Computed values

We ran DFT-r2SCAN on GeSi₄Sn₃ (space group Cmm2) (+1.6% biaxial strain in the (001) plane) and found that its lattice parameter a is 8.370 Å, its unit cell dimension b is 8.480 Å, its unit cell dimension c is 5.855 Å, its volumetric mass density is 4.324 g/cm3, its nearest-neighbor distance averaged over all atoms is 2.507 Å and its shortest Ge–neighbor distance in the first coordination shell is 2.474 Å. When PtNi3Ge2Si2 (space group Pm) (+1% uniaxial strain along [001]) is calculated with DFT-PBEsol, the lattice parameter a is 5.301 Å, the unit cell dimension b is 3.450 Å, the unit cell dimension c is 5.842 Å, the volumetric mass density is 8.900 g/cm3, the nearest-neighbor distance averaged over all atoms is 2.327 Å and the shortest Ni–neighbor distance in the first coordination shell is 2.293 Å. When Al₇Ni (space group C2/m) is calculated with DFT-PBEsol, the lattice parameter a is 17.91 Å, the unit cell dimension b is 2.822 Å, the unit cell dimension c is 4.769 Å, the volumetric mass density is 3.421 g/cm3, the nearest-neighbor distance averaged over all atoms is 2.665 Å and the lattice parameter β (conventional cell) is 94.37 degrees. When M'-GdO₄Ta is calculated with DFT-PBEsol, the lattice parameter a is 5.155 Å, the unit cell dimension b is 5.476 Å, the unit cell dimension c is 5.336 Å, the volumetric mass density is 8.934 g/cm3, the nearest-neighbor distance averaged over all atoms is 1.986 Å and the lattice parameter β (conventional cell) is 96.99 degrees. Experimentally, it has a = 5.17 Å (on the paper's own axes). We ran DFT-PBEsol on PdRhSnTi (space group F-43m) (at 15 GPa) and found that its lattice parameter a is 6.184 Å, its volumetric mass density is 10.56 g/cm3 and its nearest-neighbor distance averaged over all atoms is 2.678 Å. When α-O₃Ti₂ (+0.5% uniaxial strain along [0001]) is calculated with DFT-PBEsol, the lattice parameter a is 5.036 Å, the unit cell dimension c is 13.96 Å, the volumetric mass density is 4.671 g/cm3, the nearest-neighbor distance averaged over all atoms is 2.001 Å, the shortest O–neighbor distance in the first coordination shell is 2.001 Å and the maximum distance from O to its first-shell neighbors is 2.058 Å. Measurements on unstrained O3Ti2 (corundum, R-3c) find a = 5.14, c = 13.66 Å and a density of 4.49 g/cm³. We ran DFT-PBE on Cu₃MgO₄ (space group P-43m) (at 4 GPa) and found that its lattice parameter a is 4.516 Å, its volumetric mass density is 5.028 g/cm3, its nearest-neighbor distance averaged over all atoms is 1.954 Å, its shortest O–neighbor distance in the first coordination shell is 1.953 Å, its maximum distance from O to its first-shell neighbors is 1.964 Å and its dilatation ΔV/V is -2.846 %. When CuFeSe2 (space group P-42m) is calculated with DFT-PBEsol, the lattice parameter a is 5.346 Å, the unit cell dimension c is 5.326 Å, the volumetric mass density is 6.051 g/cm3, the nearest-neighbor distance averaged over all atoms is 2.367 Å, the shortest Cu–neighbor distance in the first coordination shell is 2.401 Å and the maximum distance from Cu to its first-shell neighbors is 2.673 Å. In experiments on CuFeSe2 (eskebornite, Pm-3m), the density is 5.44 g/cm³ (calculated from X-ray cell). When Li2FeCoP2 (space group P-4m2) (-0.5% biaxial strain in the (001) plane) is calculated with DFT-PBE, the lattice parameter a is 3.655 Å, the unit cell dimension c is 5.853 Å, the volumetric mass density is 4.047 g/cm3, the nearest-neighbor distance averaged over all atoms is 2.338 Å, the shortest Li–neighbor distance in the first coordination shell is 2.598 Å and the maximum distance from Li to its first-shell neighbors is 2.721 Å. We ran DFT-PBEsol on GePd₂Si (space group P2₁) (+1.2% biaxial strain in the (001) plane) and found that its lattice parameter a is 5.023 Å, its unit cell dimension b is 4.775 Å, its unit cell dimension c is 5.008 Å, its volumetric mass density is 8.730 g/cm3, its nearest-neighbor distance averaged over all atoms is 2.500 Å and its shortest Pd–neighbor distance in the first coordination shell is 2.444 Å. When Co₂Fe₃O₅ (space group R-3m) (-1.5% uniaxial strain along [0001]) is calculated with DFT-PBEsol, the lattice parameter a is 3.079 Å, the unit cell dimension c is 34.21 Å, the volumetric mass density is 6.483 g/cm3, the nearest-neighbor distance averaged over all atoms is 2.103 Å, the shortest Co–neighbor distance in the first coordination shell is 2.095 Å and the maximum distance from Co to its first-shell neighbors is 2.111 Å. When Nb4C3Hf (space group P63/mmc) (+3% biaxial strain in the (0001) plane) is calculated with DFT-PBEsol, the lattice parameter a is 3.216 Å, the unit cell dimension c is 24.89 Å, the volumetric mass density is 8.728 g/cm3, the nearest-neighbor distance averaged over all atoms is 2.328 Å, the shortest Nb–neighbor distance in the first coordination shell is 2.184 Å and the maximum distance from Nb to its first-shell neighbors is 2.262 Å. When tetragonal O₃SrTi (space group I4/mcm) is calculated with DFT-PBEsol, the lattice parameter a is 5.496 Å, the unit cell dimension c is 7.816 Å, the volumetric mass density is 5.162 g/cm3 and the nearest-neighbor distance averaged over all atoms is 2.088 Å. As measured, it has a = 5.51, c = 7.798 Å (tetragonal, below 105 K). As measured, O3SrTi (isometric, Pm-3m) has a density of 5.13 g/cm³ (single crystal). When CrSe₄V (space group Imma) (at 2 GPa) is calculated with DFT-PBE, the lattice parameter a is 6.752 Å, the unit cell dimension b is 7.239 Å, the unit cell dimension c is 9.713 Å, the volumetric mass density is 5.859 g/cm3, the nearest-neighbor distance averaged over all atoms is 2.484 Å and the shortest Se–neighbor distance in the first coordination shell is 2.483 Å. When AlGaN₄Sc₂ (space group P3m1) is calculated with DFT-PBEsol, the lattice parameter a is 3.343 Å, the unit cell dimension c is 31.06 Å, the volumetric mass density is 4.021 g/cm3, the nearest-neighbor distance averaged over all atoms is 1.962 Å, the shortest Ga–neighbor distance in the first coordination shell is 1.950 Å and the maximum distance from Ga to its first-shell neighbors is 2.004 Å. We ran DFT-PBE on AlC₅Hf₃Mn₂ (space group P6₃/mmc) and found that its lattice parameter a is 3.273 Å and its unit cell dimension c is 27.14 Å. When alpha-GeTe (space group R3m) (-1.5% biaxial strain in the (0001) plane) is calculated with DFT-PBEsol, the lattice parameter a is 4.101 Å, the unit cell dimension c is 10.63 Å, the volumetric mass density is 6.443 g/cm3, the nearest-neighbor distance averaged over all atoms is 2.809 Å, the shortest Ge–neighbor distance in the first coordination shell is 2.809 Å and the maximum distance from Ge to its first-shell neighbors is 3.121 Å. In the lab, unstrained GeTe (R3m) shows a density of 6.14 g/cm³. In the lab, unstrained GeTe (rhombohedral distorted rocksalt, R3m) shows a = 4.165, c = 10.67 Å (309 K, hexagonal setting, neutron powder diffraction). When ilmenite-type MgO₃Ti (at 6 GPa) is calculated with DFT-PBEsol, the lattice parameter a is 5.007 Å, the unit cell dimension c is 13.66 Å, the volumetric mass density is 4.036 g/cm3, the nearest-neighbor distance averaged over all atoms is 1.887 Å, the shortest Ti–neighbor distance in the first coordination shell is 1.854 Å and the maximum distance from Ti to its first-shell neighbors is 2.075 Å. Experimentally, MgO3Ti (hexagonal, R-3) at ambient pressure has a density of 3.85 g/cm³ (298 K). Experimentally, MgO3Ti (ilmenite, R-3) at ambient pressure has a = 5.052, c = 13.893 Å (298 K). We ran DFT (LDA) on Al₂As₃Ga (space group I-4m2) (+2% biaxial strain in the (110) plane) and found that its lattice parameter a is 3.988 Å, its unit cell dimension c is 17.22 Å, its volumetric mass density is 4.230 g/cm3, its nearest-neighbor distance averaged over all atoms is 2.455 Å, its shortest Al–neighbor distance in the first coordination shell is 2.454 Å and its maximum distance from Al to its first-shell neighbors is 2.458 Å. We ran DFT-PBE on HfWO4 (space group Pc) (-0.8% biaxial strain in the (010) plane) and found that its lattice parameter a is 5.022 Å, its unit cell dimension b is 5.108 Å, its unit cell dimension c is 5.289 Å, its volumetric mass density is 10.68 g/cm3, its nearest-neighbor distance averaged over all atoms is 2.056 Å and its shortest Hf–neighbor distance in the first coordination shell is 2.054 Å. When Se₆Sn₂Ta (space group P-3m1) (+2% biaxial strain in the (0001) plane) is calculated with PBE+D3(BJ), the lattice parameter a is 3.783 Å, the unit cell dimension c is 17.94 Å, the volumetric mass density is 6.664 g/cm3, the nearest-neighbor distance averaged over all atoms is 2.697 Å, the shortest Se–neighbor distance in the first coordination shell is 2.661 Å and the maximum distance from Se to its first-shell neighbors is 2.716 Å. When B₂InN₃ (space group P3m1) (-3.6% uniaxial strain along [0001]) is calculated with DFT-PBEsol, the lattice parameter a is 2.874 Å, the unit cell dimension c is 14.26 Å, the volumetric mass density is 5.811 g/cm3, the nearest-neighbor distance averaged over all atoms is 1.598 Å, the shortest B–neighbor distance in the first coordination shell is 1.437 Å and the maximum distance from B to its first-shell neighbors is 1.729 Å. We ran DFT-PBE on Al₄Cu₃NiTi₄ (space group Pm) (+0.75% biaxial strain in the (001) plane) and found that its lattice parameter a is 5.012 Å, its unit cell dimension b is 8.127 Å, its unit cell dimension c is 4.971 Å, its volumetric mass density is 5.139 g/cm3, its nearest-neighbor distance averaged over all atoms is 2.559 Å and its shortest Cu–neighbor distance in the first coordination shell is 2.413 Å. We ran DFT-r2SCAN on BaO₉Sr₂Ti₃ (space group P-3m1) (-0.5% biaxial strain in the (0001) plane) and found that its lattice parameter a is 5.549 Å, its unit cell dimension c is 6.844 Å, its volumetric mass density is 5.460 g/cm3, its nearest-neighbor distance averaged over all atoms is 2.124 Å, its shortest O–neighbor distance in the first coordination shell is 1.964 Å and its maximum distance from O to its first-shell neighbors is 1.971 Å.